DFT (PBEsol) run on Ni2MnHg (Fm-3m, No. 225) finished: lowest optical phonon frequency at Γ (imaginary shown as negative) = 167.6 cm^-1
PET-MAD-S 1.6 (machine-learned potential) run on Au2S (Pn-3m, No. 224) finished: average volume per atom = 25 Å³ per atom [experiment: volume = 21.09 Å³/atom (diffraction)]
DFT (PBEsol) run on W2NbCN2 (Pm, No. 6) finished: mass per unit volume = 12.61 g/cc, mean distance to the closest neighbouring atom = 2.040 Å, unit cell dimension a = 5.062 Å, b lattice parameter = 2.860 Å, unit cell dimension c = 5.207 Å, conventional unit-cell parameter β = 119.0 °
MACE-MPA-0 (machine-learned potential) run on YRu3AlSi (P63/mmc, No. 194) finished: incompressibility = 159 GPa
mBJ run on tetragonal SrTiO3 (I4/mcm, No. 140), -3.6% (001) biaxial strain, out-of-plane dimension fixed finished: calculated lowest direct bandgap = 3.188 eV [experiment: unstrained SrTiO3 (perovskite, I4/mcm): band gap = 3.26 eV (single crystal, 3 K, optical absorption)]
PET-MAD-S 1.6 (machine-learned potential) run on TiTaN2 (P3m1, No. 156), +2.4% (0001) biaxial strain, out-of-plane dimension fixed finished: E(ε) − E(0) = 19.27 meV/atom, direction-averaged in-plane stress σip (positive for tension) = 9.833 GPa
DFT (r2SCAN) run on Ag7Mg (P-6m2, No. 187) finished: average DOS within approximately ±0.2 eV of the Fermi level = 0.309 states/eV per atom
MACE-MPA-0 (machine-learned potential) run on C15 ZrV2 (Fd-3m, No. 227), -2.4% equibiaxial strain in (001) finished: average volume per atom = 16 Å³ per atom [experiment: unstrained ZrV2 (Fd-3m): volume = 17.23 Å³/atom (diffraction)]